Calculated properties

Crystal, Space group, System, Functional, Remark, Mean atomic volume [Å^3/atom], expt.
Ru2Al3, "I4/mmm, No. 139", -1% strain applied along the [100] axis, r2SCAN-L, -, 13.5, -
MoAg, P21/m, -, DFT (PBEsol), -, 16.0, -
sodium arsenide, "Pm-3m, No. 221", -, DFT (PBEsol), -, 43.9, Na3As (P63/mmc): volume = 25.17 Å³/atom (diffraction)
KCu2VO4, "I-42m, No. 121", -, DFT (PBEsol), -, 12.4, -
PdNiO2, "R-3m, No. 166", biaxially strained by +0.5% in the (0001) plane, DFT (r2SCAN), -, 10.6, -
Ba2SeH2, "P-3m1, No. 164", at 2 gigapascals, hybrid DFT (HSE06), -, 25.8, -
As2SnSe5, "P1, No. 1", -, r2SCAN+D3(BJ), -, 30.9, -
BaAu2P2, "P21/m, No. 11", -, DFT (PBEsol), -, 20.5, -
Zn2CdSe3, I212121, -, hybrid DFT (HSE06), -, 22.4, -
RuAl2, Fddd, -1.5% uniaxial strain along [010], DFT (PBEsol), -, 13.6, -
manganese distannide, "P4/mmm, No. 123", -, DFT-LDA, not the ground state, 21.1, "MnSn2 (I4/mcm): volume = 19.94 Å³/atom (157 K, diffraction)"
tungsten trisulphide, "Imma, No. 74", -, hybrid DFT (HSE06), -, 19.1, -
LiOsF6, "R-3, No. 148", -, DFT-LDA, doubtful: it relaxed to a cell whose proportions differ from the given one's by over 8%, 11.1, -
YCo3B2, "P6/mmm, No. 191", -, DFT (PBEsol), -, 10.5, volume = 11.11 Å³/atom (diffraction)
In4Se2S, "R-3m, No. 166", at 1.5 gigapascals, rVV10, -, 26.0, -
fluorite-type cobalt disilicide, -, biaxially strained by +2% in the (001) plane, DFT (r2SCAN), -, 12.7, unstrained CoSi2 (Fm-3m): volume = 12.87 Å³/atom (diffraction)
CsRb2NbSe3Te, "Cm, No. 8", +2% strain applied along the [010] axis, hybrid DFT (HSE06), -, 41.0, -
Zn3GeAl, "P63mc, No. 186", -, PET-OMat-S (machine-learned potential), -, 16.4, -
IrNiSi2, "Pmm2, No. 25", -, DFT (PBEsol), -, 12.4, -
Ca2PtH4, "I4/mmm, No. 139", -, LAK, -, 12.6, -
ZrAuCuIn, "F-43m, No. 216", -, HSE03, -, 18.1, -
L12 ScRh3, -, -, hybrid DFT (HSE06), -, 14.6, volume = 14.81 Å³/atom (diffraction)
NbV3Pd8, "C2/m, No. 12", -, DFT (PBEsol), -, 14.2, -
Ge5C, P21, +3% uniaxial strain along [010], DFT (PBEsol), -, 17.0, -
ordered Si0.5Ge0.5, "P-4m2, No. 115", +2% strain applied along the [100] axis, Tersoff (force field), -, 21.5, -
MgCdGe2P4, "I-4, No. 82", -, r2SCAN+SOC, -, 22.2, -
ordered Ge0.5Sn0.5, "Pmna, No. 53", -, HISS, -, 28.0, -
GdLaO2, "C2/m, No. 12", -, DFT (r2SCAN), -, 15.9, -
1T-HfSe2, P-3m1, -, DFT-LDA, -, 23.3, -
CuZn2AlS4, "I-4, No. 82", -, hybrid DFT (HSE06), -, 19.3, -
Ba2AlNbO6, Fm-3m, +2.4% uniaxial strain along [111], PET-OMat-S+D3(BJ) (machine-learned potential), -, 13.1, -
CaCuAgIn, F-43m, -, DFT (r2SCAN), -, 20.0, -